DFT (LDA) gives PbGe3Te4 [R3m] (at 3 GPa) a lowest photon energy hν with α ≥ 10 μm⁻¹ of 0.949 eV, a reflectance (589 nm) of 68.10 %, a refractive index at 589 nm of 4.527, an extinction coefficient at 589 nm of 5.120, a refractive index at 193 nm of 1.011 and an extinction coefficient at 193 nm of 1.888.
DFT (LDA) gives AgVI4 [C2] a magnetic moment per atom of 0.00 μB per atom.
N12 predicts that Ti₃Ir₂NiIn₂Si [Ama2] (remark: doubtful: it includes the strain energy of another functional's geometry) has a heat of formation of -0.65 eV atom⁻¹.
TM predicts that FePd₆Au [P4/mmm] has a density of electronic states g(E) within roughly 0.2 eV on either side of the Fermi level of 0.906 states/eV per atom, a spin polarization ratio near the Fermi energy of -32.48 % and a highest spin magnetic moment among all atomic sites of 3.302 Bohr magnetons.
MS2 predicts that Mg₂HfPb [P4/mmm] has a density of electronic states g(E) within roughly 0.2 eV on either side of the Fermi level of 0.446 states/eV per atom and a mean Fermi speed of 6.080 10⁵ m/s.
DFT-PBEsol gives Mn₄NiC₂As [P6̄m2] (+1.6% biaxial (112̄0) strain at constant perpendicular cell length) a density of electronic states g(E) within roughly 0.2 eV on either side of the Fermi level of 0.693 states/eV per atom, a spin polarization ratio near the Fermi energy of -20.66 %, a highest spin magnetic moment among all atomic sites of 2.106 Bohr magnetons, a strain energy of 7.000 meV per atom and a ⟨σ∥⟩ (tension positive) of 6.672 GPa.
DFT-PBEsol gives Rh₂PbAs [Pmc2₁] a density of electronic states g(E) within roughly 0.2 eV on either side of the Fermi level of 0.312 states/eV per atom.
DFT-PBEsol predicts that Nb₅Ir [Cmmm] (at 4 GPa) has a density of electronic states g(E) within roughly 0.2 eV on either side of the Fermi level of 0.579 states/eV per atom.
SCAN0 predicts that Mg₄CdSnS₆ [P2/m] has a calculated E_gap of 2.12 eV.
MACE-MPA-0 (machine-learned potential) predicts that CaHgPH [P6₃mc] has a bulk modulus B of 53 GPa.
DFT-r2SCAN predicts that YZnSn [P6₃/mmc] has a V/N of 22.5 Å3/atom.
rVV10 gives In₂PbCl₂Br₂ [C2/m] (ε_biax = -2.4% in the (001) plane) a V/N of 33.3 Å3/atom.
PET-MAD-S 1.6 (machine-learned potential) gives Sc5SbTe4 [Immm] a heat of formation of -1.28 eV atom⁻¹.
DFT-PBEsol predicts that RuC [Immm] (on the lattice of RuB) has a density of electronic states g(E) within roughly 0.2 eV on either side of the Fermi level of 0.830 states/eV per atom and a mean Fermi speed of 3.442 10⁵ m/s.
DFT-HSE06 gives InSO3H [P-1] (on the lattice of InSeO3H) a calculated E_gap of 2.58 eV.
DFT-PBEsol predicts that LiAgSc₂Se₄ [I4̄] (remark: without LO-TO splitting) has a highest-frequency Γ mode without LO–TO splitting of 310 1/cm.
GLLB-SC gives Cs2LiNF6 [Fm-3m] (at 6 GPa) an electron effective mass of 3.47 m_e.
HSE06@PBE predicts that KAuH2S2 [Pm] has a calculated smallest direct gap of 2.335 eV.
DFT-PBEsol predicts that CdSn₃Se₄ [R3̄m] (R3m ordered phase, 12% dissimilar pairs) has a ΔE relative to the R3̄m configuration of -6.567 meV per atom.
DFT-r2SCAN predicts that Ga2AlN2As [P3m1] has a V/N of 14.4 Å3/atom.
PET-MAD-S 1.6 (machine-learned potential) gives Cu₂SnSe₂Te [Imm2] a V/N of 25.0 Å3/atom.
SevenNet-l3i5+D3(BJ) (machine-learned potential) predicts that Cd₃Zn₂Se₄Te [Imm2] has a bulk modulus B of 52 GPa.
DFT-HSE06 predicts that Sb2O3 [P63mc] (at 8 GPa) has a V/N of 12.8 Å3/atom. In the lab, Sb2O3 (Fd-3m) at ambient pressure shows a volume of 17.17 Å³/atom (diffraction).
DFT-PBEsol gives ordered In₀.₆₂₅Ga₀.₃₇₅Te [Pm] (ε_biax = +1.5% in the (001) plane) a longest center-to-vertex distance in the Te coordination polyhedron of 3.505 angstrom and a strain perpendicular to the (001) plane of -0.407 %.